We ran HSE06 on CsAgHgSe2 (I-4m2) and found that its atomic volume is 30 Å3/atom.

When Au4In2Sn3BiSb2 (I-42m) is calculated with r²SCAN, the atomic volume is 26 Å3/atom.

We ran PBEsol on HfNb5Pd2 (Immm) (+1% biaxial strain in the (100) plane) and found that its atomic volume is 17 Å3/atom.

When HfTi4Mn (P-1) is calculated with PBEsol, the atomic volume is 16 Å3/atom.

We ran mBEEF on LiYS2 (I41/amd) (-0.8% biaxial strain in the (001) plane) and found that its atomic volume is 20 Å3/atom.

When RbTaF6 (Fm-3m) is calculated with WC, the atomic volume is 26 Å3/atom.

When orthorhombic RuAg (Pmma) is calculated with r²SCAN, the atomic volume is 16 Å3/atom.

Experiment gives unstrained TaRh3 (Pm-3m) a volume of 14.38 Å³/atom (diffraction). When L12 TaRh3 (+2.4% axial strain in the [001] direction) is calculated with r²SCAN, the atomic volume is 15 Å3/atom.

When HfTaZn (Ima2) is calculated with r2SCAN+D3(BJ)-ATM+SOC, the atomic volume is 18 Å3/atom.

We ran BEEF-vdW on tetragonal LaCuN (P4_2/mmc) and found that its atomic volume is 18 Å3/atom.

When rhombohedral In5Al2As4Bi3 (R3m) is calculated with PBEsol, the atomic volume is 30 Å3/atom.

When tetragonal ZrRhPtIn (I-4m2) is calculated with PBEsol, the atomic volume is 17 Å3/atom.

When tetragonal CdIn5 (P4/mmm) is calculated with vdW-DF3-opt2, the atomic volume is 26 Å3/atom.

When hexagonal NbMoRuC (P-6m2) is calculated with optB88-vdW, the atomic volume is 14 Å3/atom.

We ran r2SCAN+D3(BJ) on rhombohedral MgVI4 (R-3m) (+3.6% axial strain in the [11-20] direction) and found that its atomic volume is 34 Å3/atom.

We ran PET-OMAD-S (machine-learned potential) on KBaSeI (P4/mmm) and found that its atomic volume is 38 Å3/atom.

When triclinic Li2TaNbO6 (P1) is calculated with r²SCAN, the atomic volume is 12 Å3/atom.

We ran PET-MAD-S 1.6 (machine-learned potential) on trigonal Al2WO6 (P-31m) (P = 2.5 GPa) and found that its atomic volume is 9 Å3/atom.

We ran WC on hexagonal Y2CN2O2 (P6_3/mmc) and found that its atomic volume is 14 Å3/atom.

When tetragonal CsCoO2 (P4/nmm) is calculated with r2SCAN+rVV10 (remark: not the ground state; doubtful: it relaxed to a cell whose proportions differ from the given one's by over 8%), the atomic volume is 17 Å3/atom.

When ZrAl2Si (I4/mmm) is calculated with r²SCAN, the atomic volume is 17 Å3/atom.

Experiment gives SnSe2 (P-3m1) a volume of 25.64 Å³/atom (diffraction). We ran r²SCAN on tetragonal SnSe2 (I-42d) and found that its atomic volume is 32 Å3/atom.

When orthorhombic CN (Pnnm) is calculated with MACE-MPA-0+D3(BJ) (machine-learned potential), the atomic volume is 6 Å3/atom.

We ran r²SCAN on tetragonal Cs2TeICl5 (I4mm) and found that its atomic volume is 36 Å3/atom.

We ran r²SCAN on tetragonal Ta2Ti2GeSi (P4mm) and found that its atomic volume is 16 Å3/atom.

When Y3Au3Ag3Al2Ga (Imm2) (+2.4% uniaxial strain along [001]) is calculated with HSE06, the atomic volume is 20 Å3/atom.

When unstrained MnNi3 (Pm-3m) is measured, the volume is 11.60 Å³/atom (diffraction). We ran TM on L12 MnNi3 (Pm-3m) (-2% uniaxial strain along [001]) and found that its atomic volume is 11 Å3/atom.

We ran LDA on zinc-blende MgSe and found that its atomic volume is 25 Å3/atom.

Experiment gives VRh (P4/mmm) a volume of 13.58 Å³/atom (diffraction). We ran optB88-vdW on monoclinic VRh (P2/m) and found that its atomic volume is 14 Å3/atom.

When tetragonal AgPd2Sn (P4/mmm) is calculated with PBEsol, the atomic volume is 16 Å3/atom.

When tetragonal Al2SiS (I-42d) is calculated with mBEEF, the atomic volume is 22 Å3/atom.

We ran r²SCAN on ScCuOS (P4/nmm) (at 5 GPa) and found that its atomic volume is 13 Å3/atom.